InAlTl₂Se₄ in I4̄2m, no. 121, (100) surface, film 12.0 angstroms in thickness by HSE06@PBE -> EA 4.83 eV
ordered W₀.₅Mo₀.₅S₂ in P6̄m2, no. 187, neutral vacant tungsten site, 24-atom simulation cell, +3% equibiaxial strain parallel to (0001) by PBE+D3(BJ) (remark: doubtful: the moment doesn't fit the electron count, so bands are partly filled on this k-mesh) -> total spin moment ms of the cell 0.688 μB, largest local spin magnetic moment μ_spin 0.107 μB
ordered Si₀.₇₅Ge₀.₂₅O₂ in P1, no. 1 by PBEsol -> relative permittivity εr (electronic contribution, averaged over directions) 2.143, long-wavelength refractive index n∞ averaged over polarisation directions 1.464
Ru₂ThGe₂ in I4/mmm, no. 139, germanium-site tin, substituted fraction x = 1/10 by PBEsol -> ΔE_sub 1.09 eV
BiSbSeTe₂, neutral vacant antimony site in a sheet, 20-site supercell by HSE06 -> calculated highest occupied to lowest unoccupied eigenvalue gap 0.000 eV
CuTe2Cl in P21/c, sheet, 2 layers by PBE+D3(BJ) -> E_vac − E_VBM 5.03 eV
antifluorite dimagnesium germanide, neutral germanium self-interstitial, supercell size: 24 atoms, chemical potential limit: Mg-rich by r2SCAN (remark: doubtful: it includes the strain energy of another functional's geometry) -> formation enthalpy 3.28 eV
cadmium metastannate in R32, no. 155, neutral vacant tin site, 30-atom cell, chemical potentials of the pure elements by MACE-MPA-0+D3(BJ) (machine-learned potential) -> formation enthalpy 10.04 eV
diantimony tritelluride in R3̄m, no. 166, 2D sheet, 1L nanosheet by PBE+D3(BJ) -> average nearest-neighbor distance 3.023 angstrom, thickness d from the bottommost to the topmost atom 7.406 angstrom, lattice parameter along the a axis 4.236 angstrom
InCuSTe in R3m, no. 160, (112̄0) surface, film 4.2 angstroms in thickness by rSCAN -> E_vac − E_VBM 5.26 eV
GeCrTe₃ in R3̄, no. 148, 2D sheet, 2L by WC -> E_vac − E_VBM 4.99 eV
Fe₂VTi in P4/mmm, no. 123, (110) surface, film 8.1 angstroms in thickness by PBEsol (remark: doubtful) -> electronic density of states near the Fermi level (within about 0.2 eV) 0.719 states/eV per atom
Ge₂Sc₂Te₅ in P3̄m1, no. 164, scandium-site tin, substituted fraction x = 1/8 by rVV10 -> ΔE_sub 2.34 eV
HfZrCN in R3m, Ti substituting for Hf, 1 in 7 by PBE -> ΔE_sub 0.43 eV
Sn₈PtPd in C222, no. 21, (100) surface, film 12.9 angstroms in thickness by PBE (remark: doubtful: it includes the strain energy of another functional's geometry) -> γ_surf 0.69 J m⁻²
TeSeO₆ in P2₁/c, no. 14 by PBE -> average distance between Te and its 6 nearest neighbours 1.966 angstrom, average distance between Se and its 6 nearest neighbours 1.834 angstrom
rock-salt magnesium monoxide by r2SCAN -> atomic volume 9.2 Å³ per atom [experimental value: volume 9.34 Å³/atom (diffraction)]
SrNaAs in P6̄2m, no. 189, (101̄0) surface, film 6.7 angstroms in thickness by PBE0@PBE -> EA 2.22 eV
C40 tantalum disilicide, (0001) surface, film 6.6 angstroms in thickness by vdW-DF-cx (remark: doubtful: it includes the strain energy of another functional's geometry) -> γ_surf 2.74 J m⁻²
NiPdGeSi in P2₁/m, no. 11 by r2SCAN -> electronic density of states near the Fermi level (within about 0.4 eV) 0.320 states/eV per atom
ordered Sb₂Se₁.₅Te₁.₅ in C2/m, no. 12, selenium-site chlorine (6-fold site), 16.7% Cl substitution by PW91 -> calculated highest occupied to lowest unoccupied eigenvalue gap 0.000 eV
theta-aluminum(III) oxide, oxygen-site chlorine (site 2 of 3), substituted fraction x = 1/18 by PBEsol -> lattice parameter along the a axis 12.06 angstrom, b-axis lattice constant 2.955 angstrom, lattice parameter c 5.756 angstrom, average distance from the dopant site to its 3 nearest neighbors 2.245 angstrom, atomic volume change ΔΩ/Ω0 5.318 %
Hf₄S₂Se₃Te₃ in P3m1, no. 156 by r²SCAN+rVV10 -> electronic density of states near the Fermi level (within about 0.4 eV) 0.149 states/eV per atom
TaWMo2 in Cmm2, (010) surface, 11.4 Å film by EAM (force field) -> γ_surf 2.22 J m⁻²
NbTaNa₂O₆ in R3, no. 146 by HSE06 -> calculated largest energy gap near the Fermi level 4.106 eV, calculated highest occupied to lowest unoccupied eigenvalue gap 4.106 eV
GaCaGeH in P3m1, no. 156, (112̄0) surface, film 10.4 angstroms in thickness by PBE -> calculated bandgap 0.53 eV
NbHfTiC₃ in P3m1, no. 156, carbon-site nitrogen (next to 3 Hf and 3 Nb), 8.33% N substitution by PBEsol -> lattice parameter along the a axis 3.150 angstrom, lattice parameter c 7.675 angstrom, average distance from the dopant site to its 6 nearest neighbors 2.264 angstrom, atomic volume change ΔΩ/Ω0 -0.396 %
VWS₄ in P6̄m2, no. 187 by PBE -> electronic density of states near the Fermi level (within about 0.4 eV) 0.295 states/eV per atom, near-EF spin polarization -19.52 %, largest local spin magnetic moment μ_spin 0.656 μB
Pd₂CoFe in Pmmm, no. 47 by PET-OMat-S (machine-learned potential) -> lowest Γ-point phonon frequency excluding acoustic modes (imaginary reported as negative) 92.87 cm⁻¹
MgGaInO₄ in R3m, no. 160, (112̄0) surface, film 5.0 angstroms in thickness by PBEsol -> E_vac − E_VBM 5.83 eV
MoTaCN in P3m1, no. 156 by r2SCAN -> electronic density of states near the Fermi level (within about 0.2 eV) 0.256 states/eV per atom, Fermi-surface average of vF 3.749 10⁵ m/s
α-Zr in P63/mmc, (10-11) surface, 19.7 Å film by PBE -> calculated bandgap 0.00 eV [experimental value: bulk Zr (P63/mmc): band gap 0 eV (a metal, no gap)]